First-principles data

RuP2S2 [Cmce] by hybrid DFT (HSE06) -> theoretical energy gap 0.86 eV
BaHgSe2 (barium mercury selenide) [Pnma] by r2SCAN+rVV10 -> theoretical energy gap 1.14 eV; vs experiment: BaHgSe2 (Pmc21): band gap 1.56 eV (optical diffuse reflectance spectroscopy)